[rev-vdW-DF2] BP [P-6m2]: calculated minimum direct band gap = 0.798 eV; vs experiment: BP (F-43m): smallest direct gap = 4.25 eV (film, photo- and electroreflectance)
[MACE-MPA-0 (machine-learned potential)] rocksalt NbC, +2% (001) biaxial strain: strain energy = 19.52 meV per atom, average in-plane stress (tensile positive) = 12.99 GPa
[DFT (PBEsol)] C14 Mg2Ca: calculated band gap = 0.0 eV
[DFT-LDA] rocksalt CdO, biaxially strained by +1.5% in the (111) plane, cell otherwise fixed (remark: doubtful): average DOS within approximately ±0.2 eV of the Fermi level = 0.049 states/eV per atom
[DFT (PBEsol)] D03 Mg3La: C44 = 38.22 GPa, Poisson's ratio from the Hill-averaged bulk and shear moduli = 0.218, isotropic aggregate V_P = 4.721 km s⁻¹, v_t (polycrystal) = 2.836 km s⁻¹, Θ_D (elastic) = 316.9 K
[DFT (PBE)] rocksalt RbBr [Fm-3m], external pressure of 4.5 GPa (remark: without LO-TO splitting): highest Γ-point phonon frequency = 123 1/cm; vs experiment: RbBr (Fm-3m): highest zone-centre phonon = 88 cm⁻¹ (film, far-infrared transmission)
[DFT (PBE)] rocksalt PbTe [Fm-3m]: calculated minimum direct band gap = 0.827 eV; vs experiment: smallest direct gap = 0.32 eV (rocksalt, 300 K)
[DFT (PBE)] PdCdF6 [R-3]: atomic volume = 15 Å³ per atom; vs experiment: volume = 13.40 Å³/atom (diffraction)
[DFT (PBEsol)] GaAlSb2 [P-4m2], +2.4% biaxial strain in the (001) plane, other dimensions held: calculated band gap = 0.2 eV
[DFT (PBEsol)] Mg2Si [Fm-3m], +1.2% strain applied along the [111] axis (remark: without LO-TO splitting): highest Γ-point phonon frequency = 283 1/cm; vs experiment: unstrained Mg2Si (Fm-3m): highest zone-centre phonon = 266.9 cm⁻¹ (300 K, infrared-active TO mode)
[LAK] ilmenite-type TiCdO3: calculated band gap = 3.7 eV; vs experiment: TiCdO3 (R-3): band gap = 4.0 eV (film, 151.04 nm, UV-Vis transmission)
[DFT (PBE)] ZnTe, external pressure of 3 GPa: calculated minimum direct band gap = 1.577 eV; vs experiment: ZnTe (cubic, F-43m) at ambient pressure: band gap = 2.25 eV (300 K)